We ran PBEsol on WN2 (P63/mmc) and found that its average volume per atom is 9.4 Å3/atom. Experimentally, WN2 (R-3m) has a volume of 13.18 Å³/atom (diffraction).
We ran MACE-MPA-0 (machine-learned potential) on GdGa3O6 (C2/m) and found that its average volume per atom is 12.9 Å3/atom.
We ran PBE on In2AlP3 (I-4m2) (cell parameters taken from In2AlAs3) and found that its me* is 0.04 m_0.
When SrCaTi2O6 (P4/mmm) (at 8 GPa) is calculated with PBEsol, the average volume per atom is 11.2 Å3/atom.
We ran PBEsol on Hf4MoTa5Si6 (P3) and found that its ρ is 11.87 g/cm3, its average nearest-neighbor distance is 2.623 angstrom, its lattice constant a is 7.617 angstrom, its c lattice constant is 5.246 angstrom and its average distance from the Mo site to its 8 nearest neighbors is 2.646 angstrom.
When RuVCN (P63mc) is calculated with revTPSS (remark: doubtful: it includes the strain energy of another functional's geometry), the ΔHf is -0.11 eV/atom.
When RuCoPd2Si8 (P4mm) is calculated with PBEsol, the average volume per atom is 14.6 Å3/atom.
We ran PBE on bct tin (I4/mmm) and found that its density of electronic states g(E) within roughly 0.2 eV on either side of the Fermi level is 0.517 states/eV per atom and its average electron speed at the Fermi level is 15.56 10⁵ m/s.
When InGa3Al2P2As4 (P1) (uniaxial strain ε = +2% along [100]) is calculated with PBEsol, the me* is 0.07 m_0.
When Mg3SbBi (P3m1) (+1.6% (0001) biaxial strain) is calculated with PBEsol, the strain perpendicular to the (0001) plane is -1.029 %.
When VTa2NbO8 (Cmmm) (biaxially strained by -3% in the (010) plane, cell otherwise fixed) is calculated with PBEsol (remark: doubtful), the E(ε) − E(0) is 42.12 meV per atom.
We ran SevenNet-l3i5 (machine-learned potential) on Li2Nb2O3S3 (R3) and found that its average volume per atom is 15.2 Å3/atom.